cuprous iodide (CuI) in C2/m | HSE06+D3 | theoretical least direct gap: 2.79 eV | density: 6.32 g/cm³ | energy above competing phases: 35 meV/atom [observed: CuI (F-43m): band gap = 2.95 eV, density = 5.63 g/cm³ (298 K)]
thallous fluoride (TlF) in Cmcm | HSE06 | theoretical least direct gap: 2.89 eV